Calculations on the (100) surface of TaRuN (P4/nmm) (4.5 Å film) with r2SCAN yield a computed band gap of 0.00 eV.

With PBE, we obtain for a (11-20)-oriented surface of SrCa3O4 (R-3m) (3.4 Å film) a computed band gap of 2.35 eV.

With r2SCAN, we obtain for Al3In5N4P4 (Cm) a computed band gap of 0.00 eV.

With HSE06, we obtain for a (0001)-oriented surface of beta-Si3N4 (7.3 Å film) a computed band gap of 3.19 eV. Experiment gives bulk Si3N4 (amorphous) a band gap of 5.0 eV (approximate value).

Calculations on Fe2Ni2Tl2Te3S (C2) with LDA (remark: not the ground state) yield a computed band gap of 0.00 eV.

With HSE06@PBE, we obtain for Sn2Pb2Ge4SeS7 (Cm) a computed band gap of 1.51 eV.

With revPBE, we obtain for the (001) surface of Au (Fm-3m) (14.6 Å film) a computed band gap of 0.00 eV. Measurements on bulk Au (Fm-3m) find a band gap of 0 eV (a metal, no gap).

Calculations on a (001)-oriented surface of beta-Ag2Se (3.8 Å film) with PBEsol yield a computed band gap of 0.70 eV. When bulk Ag2Se (P212121) is measured, the band gap is 0.07 eV (approximate).

With PBE, we obtain for a (001)-oriented surface of α-Sn (10.0 Å film, hydrogen-capped) a computed band gap of 0.37 eV. Experiment gives bulk Sn (α, Fd-3m) a band gap of 0.0 eV (300 K).

Calculations on the (11-20) surface of CuPt-ordered InAlP2 (R3m) (8.1 Å film) with HSE06@PBE yield a computed band gap of 2.18 eV. In the lab, Al0.5In0.5P (alloy, F-43m) shows a smallest direct gap of 2.61 eV (film, 6e+17 carriers per cm³, p-type cladding layer in laser structure, photoreflectance).

Calculations on a (100)-oriented film of HfO2 (about 12 Å thick, with S for the outermost O) with LDA yield a computed band gap of 1.38 eV.

Calculations on a (111)-oriented surface of diamond cubic Si (Fd-3m) (9.4 Å film, hydrogen-capped) with HSE06@PBE yield a computed band gap of 1.73 eV. Experimentally, bulk Si (Fd-3m) has a band gap of 1.11 eV (300 K).

Calculations on a two-dimensional (2D) nanosheet of SnGeSe2 (Pmc21) (3 layers) with LDA (VWN) yield a computed band gap of 0.42 eV.

With PBE, we obtain for a (001)-oriented surface of RuIr (Pmmn) (4.7 Å film) a computed band gap of 0.00 eV.

Calculations on a (100)-oriented surface of In2BAs3 (Imm2) (7.8 Å film) with RPBE yield a computed band gap of 0.55 eV.

Calculations on InGa3P4 (P3m1) with r2SCAN yield a computed band gap of 1.16 eV.

Calculations on a (110)-oriented surface of LiAgCl2 (P4/mmm) (13.3 Å film) with RPBE yield a computed band gap of 1.43 eV.

Calculations on GaB3Sb4 (P-43m) with LDA yield a computed band gap of 0.00 eV.

Calculations on Zr5AlSn3 (P63/mcm) with rVV10 yield a computed band gap of 0.00 eV.

With PBE, we obtain for a (11-20)-oriented surface of alpha-alane (AlH3) (11.0 Å film) a computed band gap of 2.08 eV. Experiment gives bulk AlH3 (R-3c) an optical gap of 3.72 eV (powder, UV-vis diffuse reflectance absorption edge).

With r2SCAN, we obtain for a (001)-oriented surface of CoFe (Cmme) (7.9 Å film) a computed band gap of 0.00 eV. In experiments on bulk CoFe (phase not stated), the band gap is 0 eV (metallic, no gap).

Calculations on the (10-10) surface of Pt2Si (P-62m) (11.2 Å film) with r²SCAN+rVV10 yield a computed band gap of 0.00 eV.

With PBE0, we obtain for ScGaN2 (C2/m) a computed band gap of 3.43 eV.

With RPBE, we obtain for InAlAsBi (R3m) a computed band gap of 0.00 eV.

Calculations on the (11-20) surface of HgZnSSe (P3m1) (6.1 Å film) with rSCAN yield a computed band gap of 1.87 eV.

Calculations on a (110)-oriented surface of SnGeTe2 (P4/mmm) (9.2 Å film) with HSE06 (remark: doubtful: the step to a band edge, which was taken from another method's bands, may not hold here) yield a computed band gap of 0.30 eV.

With PBE, we obtain for MgCd2ZnTe2Se2 (P1) a computed band gap of 0.90 eV.

With HSE06@PBE, we obtain for chalcopyrite MgSnAs2 (I-42d) a computed band gap of 1.16 eV.

Calculations on Pb2SnSe3 (I4/mmm) with HSE06 yield a computed band gap of 0.31 eV. Experimentally, Pb2SnSe3 (alloy, Fm-3m) has a band gap of 0.1 eV (film, doped, 2 K, infrared Landau-level magneto-spectroscopy).

With PBE0, we obtain for SiGe4C3 (P-43m) a computed band gap of 1.06 eV.

With HSE06, we obtain for CuI (P3m1) a computed band gap of 2.94 eV. As measured, CuI (γ, zincblende, F-43m) has a band gap of 3.12 eV (0 K, direct).

Calculations on InGaNSb (R3m) with PBEsol+D3(BJ) yield a computed band gap of 0.00 eV.